Sn₂GePb₅ [Pm], (001)-plane biaxial strain: +1.5%; DFT (PBEsol); density of states within about 0.2 eV of the Fermi level 0.235 states/eV per atom; energy relative to the unstrained cell 3.218 meV/atom; mean in-plane stress, positive in tension 0.884 GPa
PbB₂SiO₆ [R3̄]; HSE06 hybrid DFT; computed smallest direct gap 6.073 eV; hole mass (harmonic mean over directions) 1.343 m_e; shear modulus (Hill average) 68.36 GPa; Young's modulus (Hill average) 177.1 GPa; elastic constant C11 354.9 GPa; elastic constant C12 90.07 GPa
Sr2NbSnO6 [I4/m]; SOGGA; volume 14 Å³ per atom
HfPt4Se9Te [P3m1]; DFT-LDA (remark: doubtful: it relaxed to a cell whose proportions differ from the given one's by over 8%); formation energy -0.5 eV per atom
Sr4Te3S [Pm-3m]; r2SCAN meta-GGA; volume 35 Å³ per atom
MgAl₂O₄ [Imma]; DD-RSH-CAM; computed smallest direct gap 8.869 eV
Zr₂PdAl₃ [R3̄m]; PBEsol+SOC; density of states within about 0.2 eV of the Fermi level 0.991 states/eV per atom
Rb₄HI₂Cl [Cmmm]; MACE-MPA-0 (machine-learned potential); elastic Debye temperature 126.5 K
Mg2Y [P6/mmm]; DFT (PBEsol) (remark: without LO-TO splitting); highest zone-center phonon frequency 256 cm⁻¹
Pt3Au6ZnHg2 [Cmm2], -1% biaxial strain in the (100) plane; HSEsol (remark: doubtful); energy relative to the unstrained cell 1.566 meV/atom
NiTeSe [Pmn21]; DFT-LDA; computed band gap 0.0 eV
cinnabar-type CdTe, uniaxial [11̄00] strain of +0.5%; DFT-LDA (remark: without LO-TO splitting); highest zone-center phonon frequency 190 cm⁻¹ [experiment: unstrained CdTe (F-43m): highest zone-centre phonon 141 cm⁻¹ (Raman scattering)]
Ti2ZnGe [I4/mmm]; LAK; density of states within about 0.2 eV of the Fermi level 0.625 states/eV per atom; mean Fermi velocity 3.795 10⁵ m/s
LaYCu2Si2 [P-3m1]; r2SCAN meta-GGA; volume 20 Å³ per atom
Y₂IrNiB₂N₂ [P4̄m2]; MACE-MPA-0 (machine-learned potential); shear modulus (Hill average) 92.06 GPa; Young's modulus (Hill average) 237.6 GPa; elastic constant C11 272.7 GPa; elastic constant C12 157.7 GPa; elastic constant C13 126.6 GPa; elastic constant C33 332.9 GPa
Hf₅BN₄ [I4/m], under 1.5 GPa pressure; BLYP; computed band gap 0.0 eV